Computed values

Sb2TeSe2 [Pnma, #62] was studied in r2SCAN+rVV10, where its E_form equals -0.22 eV/atom.
Ni5Cu2Be5Zn2 [P4mm, #99] was studied in DFT-r2SCAN, where its E_form equals -0.34 eV/atom.
Within DFT-r2SCAN, InGa2AlS4 [P3m1, #156] is found to have an E_form of -0.80 eV/atom.
NiZnGa [Cmcm] was studied in DFT-r2SCAN, where its E_form equals -0.18 eV/atom.
Within DFT-r2SCAN, InSn2TeSe2 [Imm2, #44] is found to have an E_form of -0.40 eV/atom.
LiSi (lithium monosilicide) [Fd-3m, #227] was studied in DFT-r2SCAN, where its E_form equals 0.14 eV/atom. When LiSi (I41/a) is measured, the formation enthalpy is -0.1897 eV/atom (powder, 298 K).
Li4NiH4 [P42/n, #86] was studied in DFT-r2SCAN, where its E_form equals -0.32 eV/atom.
Cd2ZnI6 [Cm, #8] was studied in DFT-r2SCAN, where its E_form equals -0.67 eV/atom.